At the DFT (r2SCAN) level, B₆N₅As [Cm] shows a theoretical smallest direct gap of 1.502 eV.
In the lab, In0.5Ga0.5N (alloy, wurtzite, P63mc) shows a band gap of 1.75 eV (film, 295 K, optical absorption). According to HSE06@PBE, ordered In₀.₅Ga₀.₅N [P3m1] (+2% biaxial strain in the (10-10) plane) has a theoretical smallest direct gap of 1.026 eV.
According to PBE+U+D3(BJ), AuCu3OS [R3m] (remark: doubtful: it relaxed to a cell whose proportions differ from the given one's by over 8%) has a theoretical smallest direct gap of 1.472 eV.
Measurements on H2 (solid, P63/mmc) find a band gap of 15.0 eV (solid molecular hydrogen). According to GW (G0W0 from PBE), H [Cmce] has a theoretical smallest direct gap of 15.66 eV.
According to DFT (PBE), cubic tricobalt tetraoxide (+3.6% shear strain between [001] and [110]) has a theoretical smallest direct gap of 0.261 eV.
According to r2SCAN+SOC, SnSi2Ge3 [Imm2] (+1% uniaxial strain along [001], other dimensions held) has a theoretical smallest direct gap of 0.828 eV.
At the DFT (LDA) level, Y₂GaBN₄ [P3m1] shows a theoretical smallest direct gap of 1.171 eV.
At the HSE06@PBE level, NbTaK₂O₆ [P4/mmm] shows a theoretical smallest direct gap of 3.841 eV.
At the GW (G0W0 from LDA) level, CuAu-ordered Al₀.₅Ga₀.₅As [P-4m2] shows a theoretical smallest direct gap of 1.273 eV.
According to DFT (PBEsol), ZnSc₂SiO₆ [P-6m2] has a theoretical smallest direct gap of 0.621 eV.
As measured, InP (F-43m) has a band gap of 1.41 eV. According to PBEsol+SOC, zinc-blende InP [F-43m] has a theoretical smallest direct gap of 0.317 eV.
According to DFT (r2SCAN), LuYSi₂O₇ [C2] has a theoretical smallest direct gap of 5.358 eV.